{"formula": "trigonal Cu2GeSe3 (copper germanium selenide)", "sg": "P31m", "xc": "r²SCAN", "mean atomic volume [A^3/atom]": 21.8, "observed": "Cu2GeSe3 (Cc): volume = 21.48 Å³/atom (293 K, diffraction)"}
{"formula": "YThN2", "sg": "I41/amd", "xc": "r²SCAN", "ΔH_f [eV per atom]": -1.82}
{"formula": "monoclinic CaBeIrO5", "sg": "C2/c", "xc": "r²SCAN", "ΔH_f [eV per atom]": -1.93}
{"formula": "Li2PdSi", "sg": "F-43m", "xc": "r²SCAN", "bulk elastic modulus [GPa]": 90}
{"formula": "cubic Co9Se8", "sg": "Fm-3m", "xc": "r2SCAN+rVV10", "density [g/cm3]": 7.02, "decomposition energy (negative if stable) [meV per atom]": 85, "cohesion energy [eV per atom]": 4.11, "N(E_F) [per eV per atom]": 0.56}
{"formula": "tetragonal Mo3Si2", "sg": "P4/mbm", "case": "ISPIN = 1", "xc": "PBE", "ΔH_f [eV per atom]": -0.26}
{"formula": "AgIn3As2Te2", "sg": "P-4m2", "xc": "r2SCAN+rVV10", "mean atomic volume [A^3/atom]": 30.7}
{"formula": "Sc4Hf4Ni2Al9", "sg": "P-6m2", "case": "no spin", "xc": "r²SCAN", "mean atomic volume [A^3/atom]": 17.5}